First-principles data

| crystal | symmetry | system | functional | remark | volume per atom [Å³/atom] | lab value |
|---|---|---|---|---|---|---|
| CuPt-ordered InGaAs2 | R3m | - | RPBE | - | 27.5 | - |
| AlNbO4 | P-4m2 | - | DFT-PBEsol | - | 9.8 | - |
| Y2O3 | R-3c | (11-20) biaxial strain, ε = -1.6% | PET-OMat-S (machine-learned potential) | - | 14.5 | unstrained Y2O3 (Ia-3): volume 15.07 Å³/atom (298 K, diffraction) |
| Cr2WMoN4 | P3m1 | (0001) biaxial strain, ε = -3% | SevenNet-l3i5 (machine-learned potential) | - | 9.0 | - |
| Rb3K2Mn3O6 | I-42d | - | PBE+U | - | 20.6 | - |
| 2H-WSSe | - | - | DFT (LDA) | - | 18.2 | - |
| Ga4TeSeS2 | P3m1 | (0001) biaxial strain, ε = +1.6% | PBE+D3(BJ) | - | 25.0 | - |
| Ge2Bi2Te5 | Cm | (001) biaxial strain, ε = -0.8% | PET-OMat-S (machine-learned potential) | - | 33.8 | - |
| Bi3Te2Se | P3m1 | (0001) biaxial strain, ε = -0.8% | PBE+D3(BJ) | - | 31.8 | - |
| NaCl-type LiH | - | +0.8% axial strain in the [111] direction | DFT-PBEsol | - | 7.9 | unstrained LiH (Fm-3m): volume 8.16 Å³/atom (diffraction) |
| CuInGaO4 | R3m | - | SevenNet-l3i5 (machine-learned potential) | - | 12.0 | - |
| InGaAl2N4 | P-42m | (100) biaxial strain, ε = +1.5% | DFT (LDA) | - | 11.7 | - |
| BaPb3 | R-3m | (0001) biaxial strain, ε = -1.5% | PET-OMAD-S (machine-learned potential) | - | 32.0 | - |
| Ni3Au | Pm-3m | - | MACE-MPA-0 (machine-learned potential) | - | 12.7 | - |
| wurtzite GaP | P6_3mc | (0001) biaxial strain, ε = +2% | PET-OMat-S (machine-learned potential) | - | 21.6 | unstrained GaP (F-43m): volume 20.24 Å³/atom (diffraction) |
| K2AgVTe4 | Fddd | - | DFT-PBEsol | - | 32.6 | - |
| LaAlSi2O7 | C2 | - | DFT-PBEsol | - | 11.6 | - |
| BaSrHf2O6 | Amm2 | +1% biaxial strain in the (001) plane | SevenNet-0 (machine-learned potential) | - | 14.7 | - |
| HgZnS2 | P3m1 | - | PET-OMat-S+D3(BJ) (machine-learned potential) | - | 22.5 | - |
| BaSrTi2O6 | Pmm2 | (100) biaxial strain, ε = -1% | rigid-ion Morse (force field) | doubtful | 12.3 | - |
| NiRuCl6 | C2 | - | PBE+D3(BJ) | - | 21.7 | - |
| W3GeSi5 | Cm | - | DFT (LDA) | - | 13.5 | - |
| CaMg2Bi2 | P-3m1 | - | r2SCAN+D4 | - | 29.8 | volume 29.57 Å³/atom (173 K, diffraction) |
| Na2ReMoO6 | R-3 | - | MACE-MPA-0 (machine-learned potential) | - | 12.0 | - |